DFT results

Ba2ZrTiS6 [Fm-3m] | DFT (PBEsol) | volume: 23.0 Å³/atom
CaWO4 [I41/a], +2% uniaxial strain along [001] | HSE06 hybrid DFT | volume: 13.3 Å³/atom; vs experiment: unstrained CaWO4 (I41/a): volume 13.02 Å³/atom (298 K, diffraction)